compound & symmetry & experiment & functional & bulk modulus [GPa] \\
\hline
LiAg₂SbS₄ & No. 82 & - & r2SCAN+rVV10 & 46 \\
ZnNb₄S₈ (zinc niobium sulfide) & No. 216 & - & r²SCAN & 87 \\
SrSi7N10 & Pc & - & r²SCAN & 165 \\
La6WO12 & R-3 & - & r²SCAN & 132 \\
TlO2 & I4/mmm & - & r²SCAN & 135 \\
La-Ni-Ir compound La₄Ni₃Ir & No. 164 & - & r²SCAN & 35 \\
Lu₃BiS₆ (lutetium bismuth sulfide) & No. 206 & - & r²SCAN & 70 \\
Mn₇Fe₅Ge₆ (manganese iron germanide) & No. 38 & - & r²SCAN & 140 \\
Ba-Au-Pb compound Ba₂Au₇Pb₁₂ & No. 147 & - & r²SCAN & 52 \\
β-arsenic telluride & No. 166 & bulk modulus 37 GPa (295 K, synchrotron powder XRD in a diamond anvil cell) & r2SCAN+D4 & 31 \\
Rb₂SnP₂ (rubidium tin phosphide) & No. 72 & - & r²SCAN & 22 \\
CsSr₃Mg₇Al₉N₁₆ & No. 1 & - & r²SCAN & 136 \\